First-principles data

optB88-vdW run on PtSSe, sheet (remark: doubtful) finished: work function = 5.0 eV
rigid-ion Morse (force field) run on Ba3SnTi2O9 (space group P4/mmm) (remark: without LO-TO splitting) finished: highest phonon wavenumber at q = 0 (without LO–TO splitting) = 705 cm⁻¹
DFT (PBE) run on Pb2ZrNbO6 (space group Pmm2, No. 25) finished: volumetric mass density = 8.017 g/cm3, average nearest-neighbor distance = 2.124 Å, lattice constant a = 4.155 Å, b lattice parameter = 8.263 Å, unit cell dimension c = 4.190 Å, average Nb-site bond length (5 nearest neighbors) = 2.033 Å
DFT (PBEsol) run on In3GaAlP5 (space group Imm2), +1.8% shear strain between [100] and [010] finished: electron effective mass m* = 0.10 m_e
MACE-MPA-0 (machine-learned potential) run on PdAuSn8 (space group C222), +2% biaxial strain in the (001) plane, other dimensions held finished: strain energy Es = 7.009 meV atom⁻¹, average in-plane stress (σxx + σyy)/2 (tensile > 0) = 2.083 GPa
GW (G₀W₀@PBE) run on wurtzite ZnTe (space group P63mc, No. 186) finished: theoretical band-gap energy = 2.3 eV; vs observed: ZnTe (P63mc): band gap = 2.3 eV (nanostructure, micro-photoluminescence of single nanowires at room temperature)
DFT-LDA run on TiNiGe2 (space group Pmn21, No. 31), -0.75% (001) biaxial strain finished: density of states within about 0.2 eV of the Fermi energy = 0.398 states/eV per atom, strain energy Es = 1.160 meV atom⁻¹, average in-plane stress (σxx + σyy)/2 (tensile > 0) = -2.008 GPa
DFT (PBE) run on HfMo2N3 (space group P63/mmc), +1% biaxial strain in the (11-20) plane finished: density of states within about 0.4 eV of the Fermi energy = 0.348 states/eV per atom
HSE06@PBE run on Ag2Ge2O3 (space group R-3m, No. 166) finished: theoretical min. direct gap = 2.263 eV
DFT (PBEsol) run on B2 CaCd finished: density of states within about 0.2 eV of the Fermi energy = 0.640 states/eV per atom, mean magnitude of the group velocity on the Fermi surface = 7.037 10⁵ m/s, ħω_p (directional average) = 6.138 eV, bulk resistivity × MFP, directional mean = 10.72 10⁻¹⁶ Ω m²
PBE+D3(BJ) run on CdSn2ZnO4 (space group P4mm, No. 99) finished: theoretical band-gap energy = 1.1 eV
DFT (PBEsol) run on BiNb2SbS4 (space group P-3m1), +1% biaxial strain in the (0001) plane, other dimensions held (remark: doubtful) finished: density of states within about 0.2 eV of the Fermi energy = 0.236 states/eV per atom